{"formula": "Hg₂PoTe", "sg": "P4/mmm, No. 123", "case": "ε_[110] = +3%, uniaxial", "xc": "AM05+SOC", "density of electronic states g(E) within roughly 0.2 eV on either side of the Fermi level [states/eV per atom]": 0.594, "mean magnitude of the group velocity on the Fermi surface [10⁵ m/s]": 6.785}
{"formula": "Y2Pt2In", "sg": "P4/mbm", "xc": "HSE12s+SOC", "remark": "doubtful", "density of electronic states g(E) within roughly 0.2 eV on either side of the Fermi level [states/eV per atom]": 0.442}
{"formula": "AuNi₂IO₆", "sg": "R3, No. 146", "xc": "PBEsol", "density of electronic states g(E) within roughly 0.2 eV on either side of the Fermi level [states/eV per atom]": 0.648, "spin polarization near EF [%]": -31.50}
{"formula": "Mn₂FePd₆", "sg": "Fmmm, No. 69", "case": "+3% [100]/[010] shear strain", "xc": "PBEsol", "remark": "not the ground state", "density of electronic states g(E) within roughly 0.2 eV on either side of the Fermi level [states/eV per atom]": 0.859, "spin polarization near EF [%]": -30.65, "largest on-site spin moment [μ_B]": 3.663, "E_strained − E_unstrained [meV per atom]": 3.801, "shear stress τ [GPa]": 2.837}
{"formula": "DyRuNi", "sg": "Imma, No. 74", "case": "-3.6% (100) biaxial strain", "xc": "BEEF-vdW", "density of electronic states g(E) within roughly 0.2 eV on either side of the Fermi level [states/eV per atom]": 1.856, "spin polarization near EF [%]": -58.84, "largest on-site spin moment [μ_B]": 4.627}
{"formula": "Ti₃Mo₅", "sg": "P4/mmm, No. 123", "case": "constrained to the Ti₃Co₅ lattice", "xc": "r2SCAN", "density of electronic states g(E) within roughly 0.2 eV on either side of the Fermi level [states/eV per atom]": 0.768, "Voigt–Reuss–Hill shear modulus [GPa]": 97.18, "isotropic Young's modulus in the Voigt–Reuss–Hill (VRH) scheme [GPa]": 270.1, "elastic stiffness coefficient c11 [GPa]": 613.0, "elastic stiffness coefficient c12 [GPa]": 270.4, "elastic stiffness coefficient c13 [GPa]": 315.7}
{"formula": "Nb6AlPb", "sg": "Pm-3", "xc": "HSE03", "density of electronic states g(E) within roughly 0.2 eV on either side of the Fermi level [states/eV per atom]": 1.098}
{"formula": "Ta₂W₃Ti₂", "sg": "R3̄m, No. 166", "case": "constrained to the Ta₂W₃Mo₂ lattice", "xc": "SCAN+rVV10", "density of electronic states g(E) within roughly 0.2 eV on either side of the Fermi level [states/eV per atom]": 1.156}
{"formula": "InAlNSb", "sg": "P3m1, No. 156", "xc": "vdW-DF3-opt1", "density of electronic states g(E) within roughly 0.2 eV on either side of the Fermi level [states/eV per atom]": 0.292}
{"formula": "TiAl₅TaCr₂", "sg": "Cm, No. 8", "xc": "r2SCAN", "density of electronic states g(E) within roughly 0.2 eV on either side of the Fermi level [states/eV per atom]": 0.557}
{"formula": "RuNiSi", "sg": "P4/nmm, No. 129", "xc": "rMS-RPBEl", "density of electronic states g(E) within roughly 0.2 eV on either side of the Fermi level [states/eV per atom]": 0.737, "spin polarization near EF [%]": -24.20, "largest on-site spin moment [μ_B]": 0.985}
{"formula": "CdHf₂Mo", "sg": "P4/mmm, No. 123", "xc": "LAK", "density of electronic states g(E) within roughly 0.2 eV on either side of the Fermi level [states/eV per atom]": 0.662, "mean magnitude of the group velocity on the Fermi surface [10⁵ m/s]": 3.751}
{"formula": "TiCu₂Al", "sg": "P6₃/mmc, No. 194", "case": "-0.75% (0001) biaxial strain", "xc": "revTPSS", "density of electronic states g(E) within roughly 0.2 eV on either side of the Fermi level [states/eV per atom]": 0.435}
{"formula": "hexagonal Ge₂Sb₂Te₅", "xc": "r²SCAN+rVV10", "remark": "doubtful: the k-mesh, or the interpolation on it, may be too coarse", "density of electronic states g(E) within roughly 0.2 eV on either side of the Fermi level [states/eV per atom]": 0.100}
{"formula": "Fe₂AlB₂", "sg": "Cmmm, No. 65", "case": "+1.8% [100]/[001] shear strain", "xc": "TASK", "density of electronic states g(E) within roughly 0.2 eV on either side of the Fermi level [states/eV per atom]": 0.222, "spin polarization near EF [%]": -10.75, "largest on-site spin moment [μ_B]": 1.745, "observed": "unstrained Fe2AlB2 (orthorhombic Fe2AlB2 type, Cmmm): ordered moment = 1 μB (powder, for Fe, magnetometry)"}
{"formula": "ScTe", "sg": "P63/mmc", "case": "-0.75% biaxial strain in the (10-10) plane", "xc": "PBEsol", "density of electronic states g(E) within roughly 0.2 eV on either side of the Fermi level [states/eV per atom]": 0.528, "E_strained − E_unstrained [meV per atom]": 0.932, "average in-plane stress (tensile positive) [GPa]": -0.723}
{"formula": "NiW", "sg": "Pm3̄m, No. 221", "case": "constrained to the NiMn lattice", "xc": "LDA", "density of electronic states g(E) within roughly 0.2 eV on either side of the Fermi level [states/eV per atom]": 1.213, "mean magnitude of the group velocity on the Fermi surface [10⁵ m/s]": 3.789, "largest on-site spin moment [μ_B]": 0.000}
{"formula": "Ni₂Cu₃", "sg": "Immm, No. 71", "case": "+1% (100) biaxial strain", "xc": "HSE06", "density of electronic states g(E) within roughly 0.2 eV on either side of the Fermi level [states/eV per atom]": 0.305, "largest on-site spin moment [μ_B]": 0.912}
{"formula": "TiTaRu₂Al₄", "sg": "P4mm, No. 99", "xc": "PBEsol", "density of electronic states g(E) within roughly 0.2 eV on either side of the Fermi level [states/eV per atom]": 0.690}
{"formula": "PtAl₄Sn", "sg": "P4/mmm, No. 123", "xc": "r²SCAN+SOC", "density of electronic states g(E) within roughly 0.2 eV on either side of the Fermi level [states/eV per atom]": 0.218}
{"formula": "Zr₂PdCu", "sg": "P4/mmm, No. 123", "xc": "LDA", "density of electronic states g(E) within roughly 0.2 eV on either side of the Fermi level [states/eV per atom]": 1.107, "mean magnitude of the group velocity on the Fermi surface [10⁵ m/s]": 3.210}
{"formula": "LaCo", "sg": "P6₃/mmc, No. 194", "case": "-1% (0001) biaxial strain", "xc": "PBEsol+SOC", "density of electronic states g(E) within roughly 0.2 eV on either side of the Fermi level [states/eV per atom]": 0.736, "largest on-site spin moment [μ_B]": 0.658, "largest single-atom μ_orb (magnitude) [μ_B]": 0.026}
{"formula": "CoRh", "sg": "P4/nmm, No. 129", "xc": "PBEsol", "remark": "doubtful", "density of electronic states g(E) within roughly 0.2 eV on either side of the Fermi level [states/eV per atom]": 1.341}
{"formula": "LuNi₂ Laves phase", "sg": "Fd3̄m, No. 227", "xc": "PBEsol", "density of electronic states g(E) within roughly 0.2 eV on either side of the Fermi level [states/eV per atom]": 0.615}